{"compound": "In₄PAs₃", "space_group": "Cm", "system": "(010) slab, 10.7 Å thick", "method": "r2SCAN", "surface energy [J/m²]": 0.60}
{"compound": "Bi4STeSe4", "space_group": "Cm", "method": "r2SCAN+D3(BJ)", "hole mass (harmonic mean over directions) [m_e]": 0.263, "energy of mixing from Bi4STe5 and Bi4SSe5 in the Cm structure [meV/atom]": -3.997}
{"compound": "Nb₈Fe", "space_group": "Fmmm", "method": "r2SCAN+rVV10", "volume [Å³ per atom]": 17.0}
{"compound": "CsBiSSe", "space_group": "R3m", "method": "HSE06", "volume [Å³ per atom]": 32.3}
{"compound": "HfPd₂Si₂", "space_group": "I4/mmm", "method": "r2SCAN", "lattice constant a [Å]": 3.907, "lattice constant c [Å]": 10.22}
{"compound": "NbCrN", "space_group": "P4/nmm", "method": "HISS", "density of states within about 0.4 eV of the Fermi level [states/eV per atom]": 0.275}
{"compound": "gamma-ZrH", "method": "r2SCAN", "lattice constant a [Å]": 3.253, "lattice constant c [Å]": 4.960, "measured": "a = 3.243, c = 4.948 Å (diffraction)"}
{"compound": "K₂AgCoH₆", "space_group": "P3̄m1", "system": "(112̄0) slab, 11.2 Å thick", "method": "BLYP", "ionization energy [eV]": 3.34}